## W<sub>2</sub>Al<sub>3</sub> (space group I4/mmm)
PET-OMat-S (machine-learned potential) results
volume per atom: 15.6 A^3/atom

## Ag2CuAl (space group I-4m2)
DFT (LDA) results
volume per atom: 14.4 A^3/atom

## A15 Nb<sub>3</sub>Sb, 3 GPa
MACE-MPA-0 (machine-learned potential) results
volume per atom: 18.5 A^3/atom
measured: Nb3Sb (Pm-3n) at ambient pressure: volume = 18.19 Å³/atom (diffraction)

## SiGe (space group P-6m2), -1.2% biaxial strain parallel to (10-10)
GFN1-xTB (tight binding) results
volume per atom: 22.8 A^3/atom